Calculated properties

Nb3B2 [P4/mbm]
functional: r²SCAN
lattice constant a: 6.206 Å
lattice constant c: 3.291 Å
density: 7.870 g/cm³
mean distance to the nearest neighbour: 2.229 Å
shortest distance from Nb to its first shell of neighbours: 2.453 Å
longest distance from Nb to its first shell of neighbours: 2.813 Å
experimental value: a = 6.185, c = 3.281 Å (U3Si2 type), density = 7.95 g/cm³ (tetragonal, theoretical density)

C3H6N6O5 [P21/c], at 6 GPa
functional: r2SCAN+D3(BJ)
lattice constant a: 9.616 Å
lattice constant b: 6.923 Å
lattice constant c: 9.830 Å
density: 2.159 g/cm³
mean distance to the nearest neighbour: 1.176 Å
shortest distance from N to its first shell of neighbours: 1.008 Å
experimental value: C3H6N6O5 (P21/c): a = 10.165, b = 7.812, c = 9.959 Å (173 K, X-ray diffraction, on the paper's own axes)

In2Hf2O7 [C2/m]
functional: r2SCAN+rVV10
volume: 14.8 Å³ per atom

PbCu2SeS2 [Cc]
functional: HSE06
energy of formation: -0.28 eV per atom

Pu2InSi [P4/mmm]
functional: BEEF-vdW
remark: not the ground state
net moment: 0.00 μB per atom

ZrCaSeO6 [P312], +1.6% isotropic strain within the (11-20) plane
functional: HSE06
remark: doubtful
hole mass (harmonic mean over directions): 5.461 m_e

LaOs4As12 [Im-3], at 6 GPa
functional: PBEsol
volume: 17.7 Å³ per atom

Ga2NbTa2 [P4/mbm]
functional: LAK
remark: doubtful: it includes the strain energy of another functional's geometry
energy of formation: -0.36 eV per atom

YMn3Al9 [C2/m]
functional: PBEsol
lattice constant a: 4.943 Å
lattice constant b: 12.50 Å
lattice constant c: 6.689 Å
density: 4.283 g/cm³
mean distance to the nearest neighbour: 2.548 Å
β of the conventional cell: 111.3 °

C10H10F6IN2P [C2/m], -0.5% isotropic strain within the (100) plane
functional: rVV10
volume: 11.7 Å³ per atom
experimental value: unstrained C10H10F6IN2P (C2/m): volume = 12.51 Å³/atom (240 K, diffraction)

Ni3PtCa2P4 [P-4m2]
functional: HSE06
volume: 14.9 Å³ per atom

InAg2Sn4 [C2/m]
functional: HSE06
volume: 25.2 Å³ per atom

V2U [Fd-3m]
functional: MACE-MPA-0 (machine-learned potential)
lowest optical phonon at the zone centre (negative if imaginary): 47.59 cm⁻¹

Ag2Al [Pmmn]
functional: r²SCAN
volume: 16.7 Å³ per atom

Zn3SeTe2 [C222], +0.75% isotropic strain within the (001) plane
functional: MACE-MPA-0 (machine-learned potential)
energy relative to the unstrained cell: 0.609 meV/atom
mean in-plane stress, positive in tension: 0.519 GPa

InAl3Ru2Ag [Amm2]
functional: r2SCAN+SOC
calculated band gap: 0.00 eV

Hf3In2YC5N [P1]
functional: optPBE-vdW
remark: doubtful: it includes the strain energy of another functional's geometry
energy of formation: -0.24 eV per atom

zeta-Fe2N-type CV2
functional: r2SCAN-L
reflectance at 589 nm: 57.39 %
refractive index at 589 nm: 3.607
extinction coefficient at 589 nm: 3.555
refractive index at 193 nm: 1.538
extinction coefficient at 193 nm: 2.990

CuCoRh4Ru2 [C222]
functional: PBEsol
density: 11.88 g/cm³
mean distance to the nearest neighbour: 2.608 Å
lattice constant a: 5.234 Å
lattice constant b: 7.510 Å
lattice constant c: 5.238 Å
mean distance from the Rh site to its 12 nearest neighbours: 2.630 Å

ZnBa2S3 [Pnma], (001) biaxial strain, ε_∥ = +1.6%, ε_⊥ = 0
functional: r²SCAN
calculated band gap: 2.37 eV
experimental value: unstrained ZnBa2S3 (Pnma): band gap = 3.18 eV (powder, optical absorption spectrum)

AuScP2Se6 [P-31c]
functional: r2SCAN+D3(BJ)
energy of formation: -0.54 eV per atom

ZnCa4S5 [R-3m]
functional: r²SCAN
mean electron mass: 0.49 electron masses

C2H7ClN4O4Se [P-1]
functional: rVV10
volume: 10.9 Å³ per atom

C4H20B4Cl2N2O6 [P-1]
functional: rVV10
volume: 9.4 Å³ per atom